At the r²SCAN level, BaCrSiO5 [C2/c] shows a maximum local spin moment of 2.210 μB.
According to r²SCAN, Rb3Co2F7 [Fmm2] has a maximum local spin moment of 2.760 μB.
At the optB88-vdW level, Cs4Cr2S5 [Cm] shows a maximum local spin moment of 2.750 μB.
At the PBEsol level, MnP-type FeAs [Pnma] shows a maximum local spin moment of 0.910 μB. Experiment gives it an ordered moment of 0.5 μB (MnP type, for Fe, double-helical magnetic order).
At the PBE+U level, Gd2Fe3Si6 [Cmmm] shows a maximum local spin moment of 6.900 μB.
At the PBEsol level, CoZn5O6 [P3m1] (+2% (0001) biaxial strain) shows a maximum local spin moment of 2.537 μB, a strain energy of 5.967 meV atom⁻¹ and an average in-plane stress (tensile positive) of 4.081 GPa.
According to PBE+U, TlFeHfF7 [Cmcm] has a maximum local spin moment of 3.800 μB.
According to PBE, VW2NbS8 [Pmm2] (+1% strain applied along the [100] axis) (remark: doubtful) has a maximum local spin moment of 1.135 μB.
At the HSEsol level, Ba2Mn2Sb2O [P63/mmc] (remark: not the ground state) shows a maximum local spin moment of 3.844 μB.
According to HSE06, CuH4NiO4 [P-1] has a maximum local spin moment of 1.745 μB.
At the HSE06 level, perovskite CaMnO3 [Pnma] (remark: not the ground state) shows a maximum local spin moment of 2.915 μB. In the lab, it shows an ordered moment of 2.75 μB (orthorhombic perovskite, for Mn).
According to PBE, Co4GeP8 [I41/a] has a maximum local spin moment of 0.000 μB.
At the PBEsol level, alpha-BiFeO3 shows a maximum local spin moment of 3.610 μB. As measured, BiFeO3 (R3c) has an ordered moment of 4.11 μB (rhombohedrally distorted perovskite, single crystal, for Fe).
According to PW91, CuCrO2 [C2/m] (+1% (001) biaxial strain) has a maximum local spin moment of 2.713 μB. In experiments on unstrained CuCrO2 (R-3m), the ordered moment is 2.8 μB (single crystal, for Cr, 5 K, neutron diffraction).
According to PBEsol, an atomically thin sheet of Zr2VWSe8 (remark: not the ground state; doubtful) has a maximum local spin moment of 1.167 μB.
At the r²SCAN level, RbV4O8 [Cm] shows a maximum local spin moment of 1.680 μB.